Simulation summary

When Ge6PbSe8 (R-3) is calculated with rev-vdW-DF2, the ΔH_f is -0.2 eV per atom. When MgVF₆ (C2/m) (ordered C2/m structure with 100% unlike-atom pairs) is calculated with PBEsol, the calculated energy band gap is 0.0 eV. We ran PBEsol on B₂Al₅As₄Sb₃ (R3m) and found that its volume is 23 Å3/atom. When Ni₄Sn₃Sb (C2/m) is calculated with PBEsol, the volume is 17 Å3/atom. When PdNi2In (P4/mmm) is calculated with PBEsol, the volume is 14 Å3/atom. We ran r²SCAN+rVV10 on SrScNi₂Ga₂ (P3̄m1) (lattice parameters set to SrScPt₂Ga₂ values) (remark: doubtful: a control may not isolate what it is meant to, or may not be quite as described) and found that its N(E) within ~0.2 eV of E_F is 0.587 states/eV per atom. We ran MACE-MPA-0 (machine-learned potential) on GaNbO₄ (C2/m) ((001) in-plane biaxial strain of +3%) and found that its volume is 14 Å3/atom. Measurements on unstrained GaNbO4 (C2) find a volume of 12.59 Å³/atom (diffraction). When MnN (I4/mmm) ((001) in-plane biaxial strain of -1%) is calculated with LDA, the volume is 8 Å3/atom. When Nb₃AlN₂ (P6₃/mmc) is calculated with SevenNet-l3i5 (machine-learned potential), the ΔH_f is -0.7 eV per atom. When Pb₂Cd₂SnSe₅ (P1̄) (ordered P1̄ structure with 50% unlike-atom pairs) is calculated with SG4 (remark: doubtful: it includes the strain energy of another functional's geometry), the relative energy E_rel (reference: C2/m ordering) is -1.890 meV atom⁻¹. When Ti₃Mo (Imma) is calculated with PBEsol, the ΔH_f is 0.0 eV per atom. When InSnSb (P6₃mc) is calculated with PBEsol, the volume is 29 Å3/atom. We ran MACE-MPA-0 (machine-learned potential) on CsCdAs₃O₆ (R3) (remark: without LO-TO splitting) and found that its ω_max(Γ) is 778 cm⁻¹. We ran r2SCAN on CuS (P2₁/c) (lattice parameters set to AuS values) and found that its N(E) within ~0.4 eV of E_F is 0.515 states/eV per atom. We ran HSE06 on Mg₂CdZnTe₄ (I4̄2m) ((001) in-plane biaxial strain of +2%) and found that its strain along the (001) plane normal is -2.605 %. We ran mBJ on CaZrO₃ (I4/mcm) (lattice parameters set to SrZrO₃ values) and found that its calculated energy band gap is 4.7 eV.